Calculated properties

compound  space group  case  functional  remark  result  experiment
FeNb2  I4/mcm  Mn_Fe, 1/8 substitution  HSE06  doubtful: the cell isn't fully relaxed  DOS within ~0.4 eV of EF 0.722 states/eV per atom  -
RhSrAs  P63/mmc  -  LDA  -  DOS within ~0.4 eV of EF 0.774 states/eV per atom  -
PtRh2Y5  Fmmm  Pt_Rh (q = 0), 32-atom supercell  r²SCAN  -  DOS within ~0.4 eV of EF 0.784 states/eV per atom  -
ordered Zr0.25Ti0.75Si0.875Ge0.125  Cm  Zr_Ti (q = 0) (site 3 of 5), 32-atom supercell  HSEsol  -  DOS within ~0.4 eV of EF 0.259 states/eV per atom  -
Cu2Pt7Ba3  R-3m  Pt_Cu (q = 0), 36-atom supercell  r2SCAN+SOC  -  DOS within ~0.4 eV of EF 0.455 states/eV per atom  -
Al4CuNiCo2  P4/mmm  -  r²SCAN  -  DOS within ~0.4 eV of EF 0.326 states/eV per atom; near-EF spin polarization -10.61 %; largest single-site spin moment (m_max) 0.961 μ_B  -
PdPt5Te12  C2/m  Se_Te (site 1 of 4), 1/24 substitution  optB88-vdW  -  DOS within ~0.4 eV of EF 0.388 states/eV per atom  -
Ga2Ru2YB  P4/mmm  V_Ga (q = 0), 24-atom supercell  OFR2  -  DOS within ~0.4 eV of EF 0.441 states/eV per atom  -
Nb4GeC2Sb  P-6m2  V_C (q = 0), 32-atom supercell  HSE06  -  DOS within ~0.4 eV of EF 0.348 states/eV per atom  -
Ca2NbPt3Ge4  P-4m2  neutral Ge vacancy (site 1 of 3), 30-atom cell  HLE17  -  DOS within ~0.4 eV of EF 0.499 states/eV per atom  -
AlNiLa  P21/c  -  GGA-PBEsol  -  DOS within ~0.4 eV of EF 0.629 states/eV per atom  -
Pt6WV  P-6m2  Zn_Pt (site 2 of 2), 1/18 substitution  GGA-PBEsol  -  DOS within ~0.4 eV of EF 0.806 states/eV per atom; near-EF spin polarization 9.82 %; total magnetization of the cell 0.824 μ_B; largest single-site spin moment (m_max) 0.354 μ_B  -
Sc2Zr2Ag  I4/mmm  -  r2SCAN+D3(BJ)-ATM  -  DOS within ~0.4 eV of EF 1.163 states/eV per atom  -
Ta6Y3ON11  Amm2  small pair separation  GGA-PBEsol  -  DOS within ~0.4 eV of EF 0.195 states/eV per atom; energy of the pair relative to the two isolated defects 0.045 eV  -
A15 PtV3  -  Ru_V, 1/24 substitution  HSE06  -  DOS within ~0.4 eV of EF 0.747 states/eV per atom  -
CaZn2AlSi  I-4m2  neutral Ca vacancy, 25-atom cell  MS2  -  DOS within ~0.4 eV of EF 0.274 states/eV per atom  -
Fe4LuGe2  P42/mnm  -  WC  -  DOS within ~0.4 eV of EF 0.861 states/eV per atom; near-EF spin polarization -13.48 %; largest single-site spin moment (m_max) 1.024 μ_B  ordered moment = 0.44 μB (for Fe, in the low-temperature orthorhombic phase, by neutron diffraction)
Y3Sb2S  P-3m1  -  N12  -  DOS within ~0.4 eV of EF 0.310 states/eV per atom  -
ZnNiAs  F-43m  Ag_Ni, 1/8 substitution  HSE06  -  DOS within ~0.4 eV of EF 0.294 states/eV per atom  -
TiZr2Ga2  P4/mbm  -  BLYP  -  DOS within ~0.4 eV of EF 1.048 states/eV per atom; near-EF spin polarization 1.01 %; largest single-site spin moment (m_max) 0.711 μ_B  -
SnMoTe4  P-6m2  neutral H interstitial, 24-atom cell  LDA  -  DOS within ~0.4 eV of EF 0.362 states/eV per atom  -
SnRh2Y  P4/mmm  Zn_Sn, 1/8 substitution  r²SCAN  -  DOS within ~0.4 eV of EF 0.475 states/eV per atom  -
Ta2Hf5C7  C2/m  -  GGA-PBEsol  -  DOS within ~0.4 eV of EF 0.228 states/eV per atom  -
Ru2CaC2  I4/mmm  V_Ca (q = 0), 25-atom supercell  r2SCAN+D3(BJ)  -  DOS within ~0.4 eV of EF 0.403 states/eV per atom  -
Zn4AgCa  F-43m  Zr_Ca, 1/4 substitution  r2SCAN+SOC  -  DOS within ~0.4 eV of EF 0.408 states/eV per atom  -
anti-ReO3-type sodium nitride  -  V_Na (q = 0), 32-atom supercell  MS0  doubtful: the cell isn't fully relaxed  DOS within ~0.4 eV of EF 0.600 states/eV per atom  -
Zn2PtTa  P4mm  W_Ta, 1/8 substitution  r²SCAN  -  DOS within ~0.4 eV of EF 0.305 states/eV per atom  -
PtRuBaO6  P312  V_O (q = 0), 27-atom supercell  HSE06  -  DOS within ~0.4 eV of EF 0.038 states/eV per atom; near-EF spin polarization 70.23 %; total magnetization of the cell 6 μ_B; largest single-site spin moment (m_max) 1.679 μ_B  -
Au2InSn3  P-6m2  Al substituting for Sn (site 4 of 4), 1 in 18  HSE06  doubtful  DOS within ~0.4 eV of EF 0.410 states/eV per atom  -
Cu2Mg2Ca  I4/mmm  Cu_i (q = 0), 25-atom supercell  optB86b-vdW  -  DOS within ~0.4 eV of EF 0.471 states/eV per atom  -
ordered Zr0.5Ti0.5Si0.5Ge0.5  Pm  V_Si (q = 0) (next to 2 Ge, 3 Ti and 4 Zr), 32-atom supercell  LDA  -  DOS within ~0.4 eV of EF 0.550 states/eV per atom  -
MgZrCu4  F-43m  neutral Mg vacancy, 24-atom cell  optB88-vdW  -  DOS within ~0.4 eV of EF 0.556 states/eV per atom  -